## trigonal CdHg₅S₂Te₄ in P3m1
DFT (r2SCAN) results
volume: 32.2 Å³/atom

## Mg2CdZn2Se5 in I-4m2
DFT-PBEsol results
volume: 24.9 Å³/atom

## tetragonal TiW in P4/nmm
DFT-PBEsol results
volume: 15.9 Å³/atom

## InGaB2N4 in I-42m
DFT (r2SCAN) results
volume: 9.2 Å³/atom

## monoclinic Zn₂As₂O₇ in C2/m, under 15 GPa pressure
DFT (r2SCAN) results
volume: 10.7 Å³/atom
experimental value: Zn2As2O7 (C2/c) at ambient pressure: volume = 12.13 Å³/atom (240 K, diffraction)

## orthorhombic MgSnAs₂ in Pna2₁
DFT (r2SCAN) results
volume: 27.7 Å³/atom

## triclinic AlPS₂Te₂ in P1
DFT (r2SCAN) results
volume: 28.9 Å³/atom

## trigonal Tl₂Ga₂S₃Te in P3m1, under 0.5 GPa pressure
DFT (LDA) results
volume: 25.0 Å³/atom

## CaRhAl4Si2 in P4/mmm
PET-OMAD-S (machine-learned potential) results
volume: 17.6 Å³/atom

## orthorhombic MgMn₂O₃ in Immm
MACE-MPA-0 (machine-learned potential) results
remark: not the ground state
volume: 11.1 Å³/atom

## rhombohedral Ca₂LaTaO₆ in R3̄
AM05 results
volume: 14.3 Å³/atom

## Cd2Hg2SeS2Te in Pm, -2% uniaxial strain along [010]
DFT-PBEsol results
volume: 27.9 Å³/atom